According to EAM (force field), intermetallic Fe3CoPt2 [P2/m, No. 10] (-1.2% isotropic strain within the (010) plane) has an E_strain of 2.835 meV per atom and an average in-plane stress (tensile positive) of -3.051 GPa.
At the r2SCAN level, Zr3AlN [Cmcm] shows a DOS within ~0.2 eV of EF of 0.525 states/eV per atom.
At the HSE06+D3 level, SiH4 [I-43m] (-2.4% biaxial strain in the (111) plane, other dimensions held) shows an average nearest-neighbor distance of 1.480 Å, a shortest H–neighbor distance in the first coordination shell of 1.480 Å and a distance from H to its farthest first-shell neighbor of 1.480 Å.
According to HSE06, rock-salt ZnO [Fm-3m] has an a of 4.274 Å, a crystallographic density Dx of 6.921 g/cm³, an average nearest-neighbor distance of 2.137 Å, a shortest O–neighbor distance in the first coordination shell of 2.137 Å and a distance from O to its farthest first-shell neighbor of 2.137 Å. Experiment gives it a = 4.27 Å (rock salt, 298 K, high-pressure phase, extrapolated to zero pressure, high-pressure X-ray diffraction) and a density of 6.91 g/cm³ (rock salt).
According to PET-MAD-S 1.6+D3(BJ) (machine-learned potential), Mg4ZnHgAs4 [P3m1] (-1.5% uniaxial strain along [0001]) has a V/N of 20.3 Å^3/atom.
At the PBEsol level, intermetallic Pt6Cu2Zn [Fmmm, No. 69] (at the lattice parameters of Au6Cu2Zn) shows a DOS within ~0.2 eV of EF of 1.065 states/eV per atom, an arithmetic mean of the Voigt and Reuss shear moduli of 42.73 GPa, an isotropic Young's modulus in the Voigt–Reuss–Hill (VRH) scheme of 116.2 GPa, a Poisson's ratio (Voigt–Reuss–Hill average) of 0.360, a speed of sound (longitudinal, polycrystalline) of 3.456 km/s and a transverse elastic wave velocity in the polycrystal of 1.616 km/s.
According to r²SCAN+D3(BJ), C10H8 [P21/c] (at 0.5 GPa) has a V/N of 8.8 Å^3/atom. Measurements on C10H8 (P21/c) at ambient pressure find a volume of 9.50 Å³/atom (80 K, diffraction).
At the PET-OMAD-S+D3(BJ) (machine-learned potential) level, GaB3NPAs2 [Cm, No. 8] shows a V/N of 12.2 Å^3/atom.